Crystal; Space group; Case; experiment; Method; Result
NaTe3; P-3c1; -; -; HSE06; calculated least direct gap 0.98 eV
CaBe4CdAs4; P-3m1; -; -; r2SCAN; electronic permittivity by r2SCAN 10.94
CrSn2NbO6; R3; -; -; r²SCAN+rVV10; volume 15.4 Å³ per atom
Sc3Ni2CuGa3; P-62m; -; -; r2SCAN; formation energy -0.63 eV per atom
Na4FeO2F3; P3m1; -; -; r²SCAN+U; "density 3.48 g/cm³; energy above competing phases 27 meV/atom"
Tl3NbS4; I-43m; -; -; PBE; "density 5.79 g/cm³; energy above competing phases -65 meV/atom; cohesive energy 3.83 eV/atom"
Ta3B3C; Cmcm; -; -; r2SCAN; formation energy -0.76 eV per atom
K2Ca(CO3)2; R-3m; -; density 2.61 g/cm³ (bütschliite, X-ray density); r²SCANh; "calculated least direct gap 6.05 eV; density 2.64 g/cm³; energy above competing phases -18 meV/atom"
LaBiO2Te; Cmcm; -; -; HSE06; calculated least direct gap 1.96 eV
Cu3Au3Ge; R-3m; -; -; r2SCAN; volume 15.2 Å³ per atom
CsLi2Br3; Cmc21; -; -; r²SCAN+rVV10; volume 29.9 Å³ per atom
Co8VS8; Fm-3m; -; -; PBEsol; volume 13.8 Å³ per atom
CsCdAs; P63/mmc; -; -; r2SCAN; formation energy -0.53 eV per atom
KTlO2; R-3m; -; -; rev-vdW-DF2; "density 7.19 g/cm³; energy above competing phases -138 meV/atom"
KTa(PO4)2; P-3; -; -; r2SCAN; formation energy -2.66 eV per atom
cadmium telluride; P4/nmm; spin-restricted; CdTe (F-43m): volume 34.01 Å³/atom (diffraction); r²SCAN+rVV10; volume 31.1 Å³ per atom
LiAl(CN2)2; C2/c; -; -; r²SCAN, on the structure from r²SCAN+rVV10, of the electrons alone; "refractive index in r2SCAN 1.866; birefringence in r2SCAN 0.546"
Lu2Ir3Al; P63/mmc; spin-restricted; -; r2SCAN; formation energy -1.04 eV per atom
quaternary Heusler MnCoNiSn; -; -; saturation moment per atom 1.2 μB (5 K, magnetisation isotherm to 50 kOe); r2SCAN; net magnetic moment 1.49 μB per atom
bcc tellurium; -; -; Te (P3121): volume 34.00 Å³/atom (diffraction); PBE; volume 28.6 Å³ per atom
CuInF6; P-31c; -; -; r2SCAN; "mean binding energy of Li in the voids 5.35 eV per atom; swelling on filling with Li 5.7 %; mean voltage on filling with Li 5.35 V; Li atoms taken up per formula unit 1; energy above rivals once filled with Li 12 meV per atom"
Re2SiP2; P-4c2; spin-restricted; -; r2SCAN; "density 10.91 g/cm³; cohesive energy 5.59 eV/atom"
ditellurium bromide; C2/m; -; -; derived from diffusion Monte Carlo on cohesion (with LDA's fixed nodes, against r²SCAN+rVV10); lowering of the cohesive energy by diffusion Monte Carlo 0.18 eV per atom
K2Fe3S4; Ibam; -; -; r2SCAN; formation energy -0.94 eV per atom